| formula | space group | system | theory | remark | result | measured |
|---|---|---|---|---|---|---|
| SrCa$_2$Co$_3$N$_3$ | P4$_2$/mmc | - | r2SCAN | without scattering by spins | lattice thermal conductivity along the a axis at room temperature from the Boltzmann transport equation with r2SCAN 24.41 W m-1 K-1; phonon thermal conductivity along b at room temperature from r²SCAN Boltzmann transport calculations 24.41 W m-1 K-1; c-axis κ$_{lat}$ at room temperature from first-principles Boltzmann transport (r²SCAN) 4.58 W m-1 K-1; isotope-pure κ$_{ph}$ at room temperature, averaged over directions (BTE, r2SCAN) 18.04 W m-1 K-1; lattice contribution to the thermal conductivity at room temperature, maximized over direction (Boltzmann equation, r2SCAN functional) 24.41 W m-1 K-1 | - |
| HgIn3C2 | Pmma | - | r2SCAN | - | rms group velocity of electrons at the Fermi energy 9.00 10⁵ m/s; Drude plasma frequency for E ∥ a 6.49 eV; Drude plasma frequency for E ∥ b 6.48 eV; unscreened plasma frequency along c 0.87 eV | - |
| Ti$_6$OsSi | Pm$\bar{3}$ | - | r2SCAN | - | volume per atom 15.7 Å³ per atom | - |
| CsRb3Mg2I8 | Pm | - | the Bethe-Salpeter equation (on r2SCAN's bands) | - | E$_b$^BSE (lowest singlet exciton) 0.536 eV; splitting between the lowest singlet and the lowest bright exciton 0.000 meV; E(first non-dark singlet) − E(S$_1$) 0.000 meV; total oscillator strength f$_{tot}$ of the first bright exciton 0.92 per nm³; oscillator strength of the first bright exciton along its strongest polarization direction 2.8 per nm³; ΔE$_{ST}$ 116.0 meV | - |
| La-123 (Ba$_2$LaCu$_3$O$_7$) | - | - | r2SCAN, from the optical spectrum | - | Drude plasma frequency 2.06 eV | - |
| ScMoB4 | Pbam | - | r2SCAN | - | volume per atom 9.9 Å³ per atom | - |
| MgAl2O4 spinel | Fd-3m | temperature: 300, grain: 20 | Boltzmann equation in the hybrid HSE06 | - | HSE06-BTE ⟨κ$_l$⟩ at room temperature 36.16 W m-1 K-1; LTC in the most thermally resistive direction at room temperature from the phonon Boltzmann equation at the HSE06 level 36.16 W m-1 K-1; max-to-min anisotropy ratio of the phonon thermal conductivity at room temperature from HSE06 BTE calculations 1.00; HSE06-BTE average phonon linewidth normalized by frequency at room temperature 0.79 %; fractional contribution of the wave-like channel to κ$_{ph}$ at room temperature (BTE, HSE06 force constants) 3.45 %; isotropically averaged κ$_{ph}$ for 20 nm grains at room temperature at the HSE06 level 10.2 W m-1 K-1 | thermal conductivity 0.15 W/(cm K) (spinel, single crystal, 298 K) |
| SrCoN | P4/mmm | - | r2SCAN | - | net spin moment 0.00 μ_B/atom | - |
| KPt$_2$S$_3$ | R$\bar{3}$m | - | optB86b-vdW | - | volume per atom 22.7 Å³ per atom | volume 22.63 Å³/atom (diffraction) |
| Cu3S4 | Fd-3m | - | r2SCAN | - | bulk modulus 100 GPa | - |
| LaBiOSe2 | P4/nmm | (001) surface | r2SCAN+rVV10 | - | valence band maximum below the vacuum level 5.36 eV | - |
| AlN | - | (11$\bar{2}$0)-oriented surface | r2SCAN+rVV10 | - | surface energy per unit area 2.71 J/m² | - |
| Mg2PdAgGeSb | P21/m | - | r2SCAN+rVV10 | - | density 6.55 g/cm^3; energy relative to competing phases 89 meV per atom; energy of cohesion 3.35 eV per atom; total DOS at the Fermi energy 0.31 per eV per atom | - |
| cubic ZnIn2S4 | Fd-3m | - | r2SCAN+rVV10 | - | shear elastic modulus 33 GPa; Young's modulus E 87 GPa | - |
| Mg6B2N | P-6m2 | - | r2SCAN | - | net spin moment 0.00 μ_B/atom | - |
| Sc$_2$PS | P4/mmm | - | r2SCAN | - | enthalpy of formation -1.96 eV per atom | - |
| ZnBe$_4$Te$_5$ | I$\bar{4}$m2 | - | HSE06 | - | volume per atom 23.6 Å³ per atom | - |
| 1T-RhTe2 | P-3m1 | - | r2SCAN+rVV10, harmonic | - | softest cell-doubling zone-boundary phonon in r2SCAN (imaginary frequencies given as negative) 32 cm⁻¹; r2SCAN wavenumber of the highest optical mode at Γ excluding the non-analytical term 193 cm⁻¹; lowest zone-centre optical mode frequency calculated with r2SCAN (negative if imaginary) 118 cm⁻¹; first moment of the normalized r2SCAN phonon density of states 128 cm⁻¹; r2SCAN ZPE 23.8 meV per atom; upper bound over lower bound of the lowest forbidden phonon frequency range (DFT-r2SCAN, 1 if there is none) 1.07 | - |
| PbGeTe$_2$ | R3m | - | r2SCAN+rVV10 | - | frequency of the lowest-lying optical mode 38 cm⁻¹; highest zone-centre phonon wavenumber with the longitudinal-optical (LO) correction 154 cm⁻¹ | - |
| ordered Hg$_{0.5}$Zn$_{0.5}$Sb | P2$_1$/c | - | r2SCAN | - | enthalpy of formation 0.00 eV per atom | - |
| Y4N3 | I-43m | spin-orbit: if heavy | anisotropic Eliashberg theory in r2SCAN | - | r2SCAN superconducting critical temperature from the anisotropic Eliashberg equations with any spin–orbit coupling (SOC) correction applied 0.0 K | - |
| Be$_6$TiGe$_2$O$_{12}$ | P$\bar{1}$ | - | r2SCAN | - | r2SCAN full-QHA average linear CTE at room temperature 2.9 ppm/K; percentage of the positive CTE contribution offset by negative-Grüneisen modes at room temperature (r2SCAN) 15 % | - |
| Ir$_4$Zn$_3$Al | Im$\bar{3}$m | spin-orbit: if heavy | the bands' velocities (r2SCAN, with PBEsol's spin-orbit correction) | - | plasma energy ħω_p calculated with r2SCAN, including any SOC shift 6.45 eV | - |
| LaGdCuTiO$_6$ | P1 | - | r2SCAN+U | - | bulk modulus 146 GPa | - |